Computed values

MACE-MPA-0 (machine-learned potential) gives tetragonal YNbO4 in I41/a a cell volume per atom of 13 A^3/atom. Experiment gives YNbO4 (C2/c) a volume of 12.36 Å³/atom (diffraction).
MACE-MPA-0 (machine-learned potential) gives gamma-Si3N4 in Fd-3m (+3.6% shear strain between [001] and [110]) an E(ε) − E(0) of 11.90 meV atom⁻¹ and a shear component of the stress tensor of 12.35 GPa.
PBEsol gives CaMg2Sb2 in P-3m1 a G_Hill of 27.45 GPa, a Hill-averaged Young's modulus of 67.82 GPa, a C11 of 82.69 GPa, a C12 of 29.70 GPa and a C13 of 23.19 GPa.
HISS gives the Mg-La-Al-Pb compound MgLaAlPb2 in P3m1, trigonal a computed band gap Eg of 0.0 eV.
PBE0 gives ScSeH in P-6m2, hexagonal a computed band gap Eg of 2.2 eV.
r2SCAN gives Mn3Si in Fm-3m (-3.6% uniaxial strain along [001], other dimensions held) (remark: doubtful) an E(ε) − E(0) of 18.56 meV atom⁻¹ and a uniaxial tensile stress (negative in compression) of -15.95 GPa.
PBEsol gives the Nb-Ti-Mo compound Nb4Ti3Mo2 in P-3m1, trigonal a C33 of 217.9 GPa, a C44 of 47.04 GPa, a VRH Poisson's ratio of 0.396, an aggregate compressional wave velocity VP of 5.361 km s⁻¹, a transverse sound velocity vt of the polycrystalline aggregate of 2.224 km s⁻¹ and a θD from the mean sound velocity of 294.1 K.
HSE06 gives Mg4ZnO5 (magnesium zinc oxide) in R-3m, rhombohedral a computed band gap Eg of 5.3 eV.
SOGGA11 gives CdBiO2I in I4mm, tetragonal (remark: without LO-TO splitting) a highest-frequency Γ mode without LO–TO splitting of 440 cm^-1.
r2SCAN gives Si3GeSn2 in P3m1, trigonal a cell volume per atom of 25 A^3/atom.
r2SCAN+rVV10 predicts that W3MoSe4Te4 in Pmm2, orthorhombic (remark: doubtful) has an electron band mass of 0.71 m0.
BEEF-vdW predicts that BaCa3P4As4 in Cm, monoclinic has a computed band gap Eg of 0.0 eV.
HSE06 predicts that Ba3Au2Cd2As4 (barium gold cadmium arsenide) in P-3m1, trigonal (same cell size and shape as Ba3Au2Zn2As4) has a frequency of the lowest Γ-point optical mode (negative values denote imaginary frequencies) of 35.52 cm^-1.
r2SCAN gives KRbLaYTe4 in P2/m, monoclinic an average ε∞ of 5.611 and a n∞ (orientational average) of 2.369.
PBEsol gives CdMgZn2Te4 (cadmium magnesium zinc telluride) in I-4, tetragonal a C13 of 36.56 GPa, a C33 of 56.90 GPa, a C44 of 23.63 GPa, a VRH Poisson's ratio of 0.326, an aggregate compressional wave velocity VP of 3.570 km s⁻¹ and a transverse sound velocity vt of the polycrystalline aggregate of 1.814 km s⁻¹.
HSE06 gives ZnCN2 in I-42d, tetragonal a computed band gap Eg of 4.9 eV. In the lab, ZnCN2 (I-42d) shows a band gap of 4.32 eV (indirect gap).
BLYP gives SrCu2Te2 in I4/mmm a cell volume per atom of 27 A^3/atom.
MS-B86bl predicts that the Ca-Rh-In compound Ca2Rh3In in R-3m, rhombohedral has an enthalpy of formation of -0.4 eV per atom.
LDA gives La2SeF2Cl2 in R-3m, rhombohedral a cell volume per atom of 21 A^3/atom.
PBEsol gives the Hf-Ti-W-Sn compound HfTiWSn in P4mm, tetragonal a frequency of the lowest Γ-point optical mode (negative values denote imaginary frequencies) of 122.8 cm^-1, a ρph(300 K) in the ab plane of 34.66 μΩ·cm, a phonon-limited resistivity along the c axis at room temperature of 29.97 μΩ·cm, an electron-phonon mass enhancement parameter λ of 0.358 and an electron mean free path λ (300 K) of 6.099 nm.
HSEsol gives HfZrO4 (hafnium zirconium oxide) in Pmmn, orthorhombic a computed direct band gap of 5.814 eV.
r2SCAN gives ScGa2AlN4 in Amm2 an enthalpy of formation of -1.1 eV per atom.
PBEsol+DMFT gives Ti3Si in Cmcm a highest long-lived on-site d-electron moment in the paramagnetic (PM) phase of 0.256 Bohr magnetons, a largest unscreened (instantaneous) d-shell local moment of 1.667 Bohr magnetons and a m*/m_band of 1.232.
HSE12 gives ZnPt2Si2 (zinc platinum silicide) in C2/m, monoclinic (same cell size and shape as MgPt2Si2) a density of states N(E) averaged over approximately EF ± 0.2 eV of 0.262 states/eV per atom.